{"formula": "tetragonal perovskite SRO", "sg": "#140", "case": "+1% biaxial strain in the (001) plane", "xc": "MACE-MPA-0 (machine-learned potential)", "V/N [A^3/atom]": 12.7, "measured": "unstrained SrRuO3 (Pnma): volume 12.08 Å³/atom (diffraction)"}
{"formula": "Sn6NiCo2", "sg": "#164", "xc": "DFT-LDA", "V/N [A^3/atom]": 18.7}
{"formula": "MnSe2O6", "sg": "#14", "xc": "PET-OMat-S (machine-learned potential)", "V/N [A^3/atom]": 14.7}
{"formula": "L12 GaPt3", "case": "+1.5% uniaxial strain along [001]", "xc": "MACE-MPA-0 (machine-learned potential)", "V/N [A^3/atom]": 15.4, "measured": "unstrained GaPt3 (P4/mbm): volume 14.76 Å³/atom (diffraction)"}
{"formula": "MnP-type NiSi", "sg": "Pnma", "xc": "PW91", "V/N [A^3/atom]": 12.3, "measured": "volume 12.10 Å³/atom (diffraction)"}
{"formula": "HfTi3Si4", "sg": "#47", "xc": "DFT (PBEsol)", "V/N [A^3/atom]": 14.9}
{"formula": "La2Sc2Si3", "sg": "P-6m2", "case": "at 1.5 GPa", "xc": "DFT (PBE)", "V/N [A^3/atom]": 28.3}
{"formula": "B3 zinc(II) oxide", "xc": "vdW-DF-C09", "V/N [A^3/atom]": 11.8, "measured": "ZnO (P63mc): volume 11.90 Å³/atom (298 K, diffraction)"}
{"formula": "MgLi2Sb", "sg": "#194", "xc": "DFT (r2SCAN)", "V/N [A^3/atom]": 21.9}
{"formula": "1T-hafnium disulphide", "sg": "#164", "case": "-3% biaxial strain in the (0001) plane", "xc": "PET-OMAD-S+D3(BJ) (machine-learned potential)", "V/N [A^3/atom]": 19.3}
{"formula": "Si3C", "sg": "#115", "xc": "GFN1-xTB (tight binding)", "V/N [A^3/atom]": 16.0}
{"formula": "Mg4MnO5", "sg": "I4/mmm", "case": "-1% biaxial strain in the (001) plane", "xc": "DFT (PBEsol)", "V/N [A^3/atom]": 9.5}
{"formula": "PbAgLi2", "sg": "#216", "xc": "DFT-LDA", "V/N [A^3/atom]": 17.4, "measured": "volume 18.61 Å³/atom (diffraction)"}
{"formula": "Co2Cu", "sg": "#187", "xc": "DFT (PBE)", "V/N [A^3/atom]": 11.3}
{"formula": "In3P2As", "sg": "#9", "xc": "DFT (PBEsol)", "V/N [A^3/atom]": 26.3}
{"formula": "CrKSe2", "sg": "#166", "xc": "PET-OMat-S (machine-learned potential)", "V/N [A^3/atom]": 24.0}
{"formula": "TiHfSr2O6", "sg": "#123", "xc": "PW91", "V/N [A^3/atom]": 13.3}
{"formula": "ZIS", "sg": "#82", "xc": "DFT (PBEsol)", "V/N [A^3/atom]": 23.3, "measured": "ZnIn2S4 (R3m): volume 22.65 Å³/atom (diffraction)"}
{"formula": "TeSe5", "sg": "#3", "xc": "PET-OMAD-S+D3(BJ) (machine-learned potential)", "V/N [A^3/atom]": 23.5}
{"formula": "NiCu3", "sg": "Pmmm", "case": "-3.6% biaxial strain in the (001) plane", "xc": "MEAM (force field)", "V/N [A^3/atom]": 11.2}
{"formula": "α-calcium", "case": "at 2 GPa", "xc": "vdW-DF-cx", "V/N [A^3/atom]": 37.0, "measured": "Ca (Fm-3m) at ambient pressure: volume 43.34 Å³/atom (diffraction)"}
{"formula": "HfZrSr2O6", "sg": "#225", "xc": "MACE-MPA-0 (machine-learned potential)", "V/N [A^3/atom]": 14.5}
{"formula": "TiCsICl2", "sg": "#123", "case": "-2.25% uniaxial strain along [100]", "xc": "revPBE", "V/N [A^3/atom]": 33.4}
{"formula": "half-Heusler NiHfSi", "case": "-1.5% biaxial strain in the (001) plane", "xc": "PW91", "V/N [A^3/atom]": 15.9}